- monoclinic lanthanum oxyorthosilicate: derived from HSE06, and from the study of self-trapping (r2SCAN, with the carrier's self-interaction removed), with any spin-orbit correction theoretical separation of the self-trapped hole level from the CBM (any SOC correction included in the gap) 4.56 eV
- BaSrAs<sub>3</sub>(100) surface [Pnna, No. 52]: DFT (r2SCAN) E<sub>ad</sub> (intact NH<sub>3</sub>, r2SCAN) -0.62 eV
- ScHf<sub>2</sub>Sb(010) surface [Cmcm, No. 63], sites: 1: RPA, on RPBE's structures hydrogen adsorption energy in the random phase approximation -0.06 eV
- HoRhIn [P-62m, No. 189]: DFT (PBEsol) incompressibility 113 GPa
- BaPd<sub>2</sub>Bi [Pnma, No. 62]: DFT (r2SCAN) theoretical bandgap energy 0.00 eV
- Ca2Au3 [Immm]: DFT (r2SCAN) ΔE<sub>f</sub> -0.80 eV/atom
- Pd<sub>12</sub>Cu<sub>6</sub>Sb(32-51) surface [R-3, No. 148]: DFT (r2SCAN) vacuum work function 4.98 eV
- UNiRu<sub>2</sub> [P4/mmm, No. 123]: DFT (r2SCAN) G 93 GPa, Young modulus 247 GPa
- LiMgGaF<sub>6</sub> [P4<sub>2</sub>nm, No. 102]: r2SCAN+rVV10 G 47 GPa, Young modulus 121 GPa
- YHfB<sub>4</sub> [Pmmm, No. 47]: DFT (r2SCAN) incompressibility 206 GPa
- LuMoO4 [P-1], (11-1) surface: DFT (r2SCAN) ionization potential 5.42 eV
- Ti<sub>5</sub>Pd [P4/mmm, No. 123]: r2SCAN+rVV10 area-weighted mean surface energy from the Wulff construction 2.074 J/m2, fractional area of the dominant set of symmetry-equivalent faces on the Wulff polyhedron 24 %, flatness of the Wulff construction 1.02, equilibrium crystal shape (ECS) elongation 1, particle sphericity from the Wulff construction 0.95, formation energy ΔE<sub>f</sub> for a 5 nm crystallite 0.097 eV/atom
- Cs<sub>2</sub>MgTe<sub>2</sub> [Ibam, No. 72]: hybrid DFT (HSE06) theoretical E<sub>g</sub> (direct) 3.26 eV, theoretical energy gap including spin-orbit interaction 2.97 eV
- calcium molybdate [I4<sub>1</sub>/amd, No. 141]: DFT (r2SCAN) D<sub>calc</sub> 3.72 g/cc, decomposition energy (negative if stable) 43 meV/atom, atomisation energy per atom 5.89 eV/atom; vs observed: CaMoO4 (tetragonal, I41/a): density 4.255 g/cm³ (X-ray density)
- Mo<sub>3</sub>Ir [Pm-3n, No. 223]: DFT (r2SCAN) average volume per atom 15.3 Å3/atom
- NaSrAs(10-11) surface [P-62m, No. 189]: DFT (r2SCAN) surface energy γ 0.66 J/m2
- Ca<sub>2</sub>HoTaO<sub>6</sub> [P2<sub>1</sub>/c, No. 14]: DFT (r2SCAN) equilibrium crystal shape (ECS) elongation 1.03, flatness of the Wulff construction 1.02, fractional area of the dominant set of symmetry-equivalent faces on the Wulff polyhedron 22 %, area-weighted mean surface energy from the Wulff construction 1.32 J/m2, formation energy ΔE<sub>f</sub> for a 5 nm crystallite -3.357 eV/atom, particle sphericity from the Wulff construction 0.94
- Sc<sub>4</sub>SiN<sub>3</sub>(10-10) surface [P6<sub>3</sub>/mmc, No. 194]: DFT (r2SCAN) (remark: on (10−10), next to Sc and Si) H<sub>2</sub> dissociation barrier relative to the adsorbed molecule at the r2SCAN level 0.14 eV, energy of dissociatively adsorbed H<sub>2</sub> with adjacent fragments, using the r²SCAN functional -0.34 eV, r²SCAN transition state energy for dissociative chemisorption of H<sub>2</sub> -0.01 eV
- CsCl-type nickel monosilicide: DFT (r2SCAN) average volume per atom 11.0 Å3/atom; vs observed: NiSi (Pnma): volume 12.09 Å³/atom (diffraction)
- Ag<sub>2</sub>CdSnTe<sub>4</sub>(001) surface [I-42m, No. 121]: r2SCAN+rVV10 surface energy γ 0.30 J/m2
- CrNi<sub>3</sub>Sb<sub>4</sub> [P-3m1, No. 164]: DFT (r2SCAN) average volume per atom 18.1 Å3/atom
- PdSc<sub>7</sub>B<sub>24</sub>O<sub>48</sub> [P1, No. 1]: DFT (r2SCAN) ΔE<sub>f</sub> -2.75 eV/atom
- scandium selenite [P6<sub>3</sub>/m, No. 176]: DFT (r2SCAN) D<sub>calc</sub> 3.51 g/cc, decomposition energy (negative if stable) -31 meV/atom, atomisation energy per atom 4.86 eV/atom
- La<sub>3</sub>Cd [Pm-3m, No. 221]: DFT (r2SCAN) magnetization M 0.00 μ_B/atom